When orthorhombic Co₇Rh (Imm2) is calculated with PBEsol, the net spin moment is 1.47 Bohr magnetons per atom. When hcp Cu (+4.5% (0001) biaxial strain) is calculated with M11-L, the calculated electronic band gap is 0.00 eV. Experimentally, unstrained Cu (Fm-3m) has a band gap of 0 eV (a metal, no gap). When In2O3 (Cmcm) is calculated with MACE-MPA-0 (machine-learned potential), the formation energy from the elements is -1.57 eV/atom. In the lab, In2O3 (Ia-3) shows a formation enthalpy of -925.8 kJ/mol (298 K, Kubaschewski thermochemical tables). We ran LDA on BaRhIrSn2 (I-4m2) (+1.2% biaxial strain in the (100) plane) and found that its electronic density of states near the Fermi level (within about 0.2 eV) is 0.442 states/eV per atom. We ran TPSS on tetragonal MnPd₅Si (P4/mmm) (+2.4% (001) biaxial strain) and found that its atomic volume is 15.2 A^3/atom. When tetragonal Co₅Al₄ (I4/mmm) (-4.5% (001) biaxial strain) is calculated with PBEsol, the ε_zz (z normal to the (001) plane) is 5.331 %. When monoclinic Co₂CuAl₄ (C2/m) is calculated with LDA, the electronic density of states near the Fermi level (within about 0.2 eV) is 0.676 states/eV per atom, the spin polarization near the Fermi level is -44.57 % and the largest single-site spin moment (m_max) is 0.766 μ_B. When orthorhombic EuZnIn (Imm2) (+1.6% (001) biaxial strain) is calculated with HSE06, the calculated electronic band gap is 0.00 eV. We ran HSE06 on trigonal PbBeZn₂Te₄ (P3m1) and found that its spectral reflectance at 589 nm is 28.52 %, its index of refraction at 589 nm is 3.243, its k (589 nm) is 0.380, its index of refraction at 193 nm is 1.683 and its k (193 nm) is 2.329. We ran SOGGA on cubic VRhTe (F-43m) and found that its atomic volume is 18.4 A^3/atom. We ran SevenNet-l3i5 (machine-learned potential) on rhombohedral SrLa₂RuO₆ (R-3) and found that its C44 is 20.44 GPa, its Poisson's ratio (Hill) is 0.325, its longitudinal sound velocity v_l (polycrystalline) is 4.507 km/s, its aggregate shear-wave velocity V_S is 2.295 km/s and its Debye temperature (elastic) is 307.8 K. When Sc2Hf5ZrN8 (I4/mmm) is calculated with PBEsol, the calculated electronic band gap is 0.00 eV. We ran HSE06+D3 on SO2Cl2 (Fdd2) (remark: doubtful) and found that its m_h* (harmonic average over directions) is 7.949 m0. We ran WC on rhombohedral TlICl₆ (R-3m) and found that its electron band mass is 0.51 m0. We ran r2SCAN on rhombohedral Y₂Zr₂Rh₃ (R-3m) (-1% (0001) biaxial strain) and found that its ε_zz (z normal to the (0001) plane) is 1.718 %. We ran r2SCAN+rVV10 on AlB2-type TaB2 (P6/mmm) and found that its electronic density of states near the Fermi level (within about 0.2 eV) is 0.321 states/eV per atom and its Fermi-surface average of v_F is 9.129 10⁵ m/s. When rhombohedral EuOH (R-3m) is calculated with PBEsol, the calculated electronic band gap is 0.00 eV. When rhombohedral CoAg (R-3m) (+0.8% (0001) biaxial strain) is calculated with r2SCAN-L, the net spin moment is 0.87 Bohr magnetons per atom. We ran r2SCAN on NiAs-type PtSn (P63/mmc) (+2.4% shear strain between [11-20] and [1-100]) and found that its calculated electronic band gap is 0.00 eV. In experiments on unstrained PtSn (B8_1, P63/mmc), the band gap is 0 eV (a metal, no gap). We ran OFR2 on Ag2BiF8 (C2/m) (remark: doubtful: it includes the strain energy of another functional's geometry) and found that its formation energy from the elements is -1.50 eV/atom. We ran N12 on In3Al2Sb2As3 (Imm2) (+2% biaxial strain in the (010) plane) and found that its E_strained − E_unstrained is 7.289 meV atom⁻¹ and its average in-plane stress (tensile positive) is 2.068 GPa. We ran HSE06+D3 on monoclinic C₂₂F₁₄ (C2/m) (at 4 GPa) and found that its softest optical mode frequency at q = 0 (negative if unstable) is 25.57 cm-1. When VRuFe2 (P4/mmm) is calculated with MS1 (remark: doubtful), the formation energy from the elements is -0.12 eV/atom. We ran HSE06+D3(BJ) on trigonal W₂ZrS₂Se₄ (P3m1) and found that its electronic density of states near the Fermi level (within about 0.2 eV) is 0.074 states/eV per atom.